compound  space group  system  expt.  theory  result
BaCaY$_{4}$O$_{8}$  F-43m, #216  -  -  r²SCAN  ρ 4.683 g cm⁻³; average distance from each atom to its closest neighbor 2.299 Å; a 9.787 Å; average distance between Ba and its 4 nearest neighbours 2.474 Å; average distance between Ca and its 4 nearest neighbours 2.336 Å
MgCdHg$_{2}$SeTe$_{3}$  Cm, #8  -  -  r²SCAN  ρ 6.215 g cm⁻³; average distance from each atom to its closest neighbor 2.743 Å; a 16.84 Å; lattice parameter b 4.565 Å; lattice parameter c 7.846 Å; conventional-cell β 117.6 °
L21 HfPd$_{2}$Sn  -  -  a = 6.527 Å (cubic MnCu2Al-type full Heusler, 300 K, powder XRD)  r²SCAN  ρ 12.00 g cm⁻³; average distance from each atom to its closest neighbor 2.840 Å; a 6.559 Å; ⟨d⟩ from the Hf site to its 8 NNs 2.840 Å
In$_{2}$SeBr$_{6}$  I4/m, #87  -  -  HSE06  ρ 4.463 g cm⁻³; average distance from each atom to its closest neighbor 2.771 Å; a 7.362 Å; lattice parameter c 10.82 Å; average distance between In and its 12 nearest neighbours 3.738 Å
Sc$_{3}$GaAlN$_{5}$  I4mm, #107  -  -  HSE06  ρ 4.801 g cm⁻³; average distance from each atom to its closest neighbor 2.120 Å; a 3.098 Å; lattice parameter c 21.74 Å; ⟨d⟩ from the Ga site to its 6 NNs 2.191 Å
AuAgZnIn  F-43m, #216  -  -  r²SCAN  ρ 11.38 g cm⁻³; average distance from each atom to its closest neighbor 2.843 Å; a 6.565 Å; ⟨d⟩ from the Au site to its 8 NNs 2.843 Å
HfV$_{2}$Al$_{2}$In$_{2}$  Imm2, #44  -  -  r²SCAN  ρ 7.715 g cm⁻³; average distance from each atom to its closest neighbor 2.674 Å; a 5.290 Å; lattice parameter b 6.801 Å; lattice parameter c 6.748 Å; average distance between In and its 9 nearest neighbours 2.795 Å
Hg$_{4}$SSe$_{2}$Te  Pmm2, #25  -  -  r²SCAN  ρ 7.734 g cm⁻³; average distance from each atom to its closest neighbor 2.668 Å; a 4.410 Å; lattice parameter b 4.410 Å; lattice parameter c 12.37 Å; ⟨d⟩ from the Hg site to its 4 NNs 2.695 Å
Be$_{5}$Sc  P6/mmm, #191  -  density 2.381 g/cm³ (X-ray density), a = 4.55, c = 3.5 Å (CaCu5 type)  r²SCAN  ρ 2.387 g cm⁻³; average distance from each atom to its closest neighbor 2.262 Å; a 4.537 Å; lattice parameter c 3.513 Å; ⟨d⟩ from the Sc site to its 18 NNs 2.786 Å
LISe  R-3m, #166  -  LiInSe2 (orthorhombic, Pna21): density 4.47 g/cm³  HSE06  ρ 5.405 g cm⁻³; average distance from each atom to its closest neighbor 2.767 Å; a 3.913 Å; lattice parameter c 19.43 Å; ⟨d⟩ from the Se site to its 6 NNs 2.780 Å
BaSr$_{3}$Sn$_{2}$Te$_{6}$  Cm, #8  -  -  PBEsol  ρ 5.457 g cm⁻³; average distance from each atom to its closest neighbor 3.232 Å; a 24.22 Å; lattice parameter b 4.641 Å; lattice parameter c 8.052 Å; conventional-cell β 109.4 °
ZrCoBi  F-43m  -2% uniaxial strain along [110]  -  r²SCAN  ρ 10.17 g cm⁻³; average distance from each atom to its closest neighbor 2.646 Å; distance from zirconium to the closest atom in its first coordination shell 2.640 Å; first-shell Zr bond distance (max.) 2.702 Å; ⟨ε$_{⊥}$⟩ 0.614 %
KRbAl2S4  Pm  -  -  HSE06  ρ 2.026 g cm⁻³; average distance from each atom to its closest neighbor 2.502 Å; a 7.010 Å; lattice parameter b 5.809 Å; lattice parameter c 7.034 Å; conventional-cell β 118.6 °
V4NbSi4  I4/m  -  -  r²SCAN  ρ 5.346 g cm⁻³; average distance from each atom to its closest neighbor 2.401 Å; a 7.315 Å; lattice parameter c 4.748 Å; ⟨d⟩ from the Si site to its 6 NNs 2.518 Å
Na$_{2}$AgAuSe$_{2}$  P-6m2, #187  -  -  r²SCAN  ρ 6.204 g cm⁻³; average distance from each atom to its closest neighbor 2.794 Å; a 4.453 Å; lattice parameter c 7.930 Å; ⟨d⟩ from the Se site to its 3 NNs 2.571 Å
yttrium vanadate  P2/c, #13  -  YVO4 (I41/amd): density 4.22 g/cm³ (298 K)  HSE06  ρ 4.845 g cm⁻³; average distance from each atom to its closest neighbor 1.828 Å; a 4.718 Å; lattice parameter b 5.443 Å; lattice parameter c 5.441 Å; conventional-cell β 90.00 °
ScAgSe2  P-421m  -  ScAgSe2 (orthorhombic, AgErSe2 type, P212121): density 5.33 g/cm³ (X-ray density)  r²SCAN  ρ 5.884 g cm⁻³; average distance from each atom to its closest neighbor 2.663 Å; a 6.584 Å; lattice parameter c 4.046 Å; ⟨d⟩ from the Se site to its 5 NNs 2.720 Å
Ag$_{2}$SnH$_{6}$  Fm-3m, #225  -  -  r²SCAN  ρ 5.701 g cm⁻³; average distance from each atom to its closest neighbor 2.046 Å; a 7.348 Å; ⟨d⟩ from the Ag site to its 12 NNs 2.598 Å
Cs$_{4}$Ca$_{2}$MgZnAs$_{4}$  I-42m, #121  -  -  HSE06  ρ 4.129 g cm⁻³; average distance from each atom to its closest neighbor 3.128 Å; a 6.847 Å; lattice parameter c 17.18 Å; average distance between Mg and its 4 nearest neighbours 2.883 Å; average distance between Zn and its 4 nearest neighbours 2.824 Å
Al2TeS4  C2/m  -  -  HSE06+D3  ρ 3.030 g cm⁻³; average distance from each atom to its closest neighbor 2.294 Å; a 12.53 Å; lattice parameter b 3.707 Å; lattice parameter c 9.136 Å; conventional-cell β 126.8 °
Nb$_{2}$Ni  C2/m, #12  -  -  r²SCAN  ρ 8.796 g cm⁻³; average distance from each atom to its closest neighbor 2.610 Å; average distance between Ni and its 8 nearest neighbours 2.679 Å
YHfB$_{4}$  P6/mmm, #191  1/1 SL  -  r²SCAN  ρ 7.876 g cm⁻³; average distance from each atom to its closest neighbor 2.103 Å; a 3.200 Å; lattice parameter c 7.387 Å; average distance between Y and its 12 nearest neighbours 2.710 Å; average distance between Hf and its 12 nearest neighbours 2.518 Å
NbRu$_{5}$Al$_{4}$  P4/mmm, #123  -  -  r²SCAN  ρ 8.468 g cm⁻³; average distance from each atom to its closest neighbor 2.603 Å; a 3.045 Å; lattice parameter c 14.94 Å; ⟨d⟩ from the Nb site to its 14 NNs 2.832 Å
Nb$_{4}$AuSiC$_{2}$  P-6m2, #187  -  -  r²SCAN  ρ 8.884 g cm⁻³; average distance from each atom to its closest neighbor 2.337 Å; a 3.220 Å; lattice parameter c 12.92 Å; ⟨d⟩ from the Si site to its 12 NNs 2.936 Å